monoclinic CuNbO$_{3}$ in C2/m, no. 12
functional: r2SCAN+rVV10
volume: 13.3 Å^3/atom
measured: volume 13.54 Å³/atom (diffraction)

tetragonal triiron boride in I$\bar{4}$, no. 82
functional: r2SCAN meta-GGA
volume: 9.9 Å^3/atom

hexagonal Ga$_{5}$AlAs$_{6}$ in P6$_{3}$cm, no. 185
functional: r2SCAN meta-GGA
volume: 22.8 Å^3/atom

Ti2NbSn in P42/mmc, (112) surface
functional: r2SCAN meta-GGA
surface formation energy: 1.79 J/m^2

monoclinic SrBiCdFeO$_{6}$ in P2$_{1}$, no. 4, start: r²SCAN
functional: spin-polarised G₀W₀@r2SCAN
energy of the lowest unoccupied d state above the CBM (G0W0 from r2SCAN): 0.36 eV

KBaAuTe in P4/nmm, (100) surface
functional: r2SCAN meta-GGA
surface formation energy: 0.35 J/m^2

Ho4Os7Si6 in Im-3m
functional: r2SCAN meta-GGA
calculated density: 13.01 g cm⁻³
density of states at the Fermi level: 0.80 per eV per atom

tetragonal Ba$_{2}$V$_{3}$CrAs$_{4}$ in P4$_{2}$/mcm, no. 132, double counting: fixed, bands: pbesol, kelvin: 600
functional: PBEsol+DMFT at 600 K with a fixed double counting
magnetic-ion share of the DMFT DOS at the gap edge where that share is smaller (0 if gapless or if a wide band sets the gap): 0.00 %

monoclinic AlCrGeSe$_{5}$ in P2/c, no. 13
functional: r2SCAN+rVV10
calculated density: 4.45 g cm⁻³
decomposition energy (negative if stable): 9 meV/atom
cohesive energy per atom: 3.82 eV/atom

monoclinic NiFe$_{2}$O$_{4}$ (diiron nickel tetraoxide) in C2/m, no. 12
functional: r2SCANh
maximum local moment m$_{max}$: 3.95 μ_B
magnetisation μ$_{0M}$: 0.32 T
magnetic energy difference ΔE = E$_{other}$ − E$_{FM}$ (lowest-energy other order): -201 meV per magnetic atom
measured: NiFe2O4 (Fd-3m): ordered moment 4.73 μB (for Fe, octahedral site, neutron diffraction), saturation magnetisation 0.335 T

ilmenite-type calcium metaplumbate in R$\bar{3}$, no. 148
functional: r2SCAN meta-GGA
calculated density: 6.78 g cm⁻³
decomposition energy (negative if stable): -20 meV/atom
cohesive energy per atom: 4.65 eV/atom

monoclinic Ti$_{8}$OsCu$_{2}$Te in C2/m, no. 12
functional: HSE06+D3
calculated energy band gap: 0.00 eV

tetragonal GaF (gallium(I) fluoride) in P4/nmm, no. 129
functional: r2SCAN+U
net magnetic moment μ: 0.00 μ_B/atom

Li4AsH in Cmc21
functional: r2SCAN+rVV10
net magnetic moment μ: 0.00 μ_B/atom

monoclinic Zn$_{2}$Ni$_{2}$O$_{5}$ in C2/m, no. 12
functional: r2SCAN+U
calculated density: 6.06 g cm⁻³
decomposition energy (negative if stable): 101 meV/atom

rhombohedral K$_{2}$Li$_{2}$Ti$_{3}$Te$_{6}$ in R$\bar{3}$m, no. 166, double counting: fixed, bands: r2scan, kelvin: 600
functional: r2SCAN+DMFT at 600 K with a fixed double counting, paramagnetic
gap in the paramagnetic DMFT spectral function: 0.0 eV
largest screened local moment along one axis from paramagnetic DMFT: 1.55 μ_B
largest equal-time local moment along one axis in DMFT: 1.92 μ_B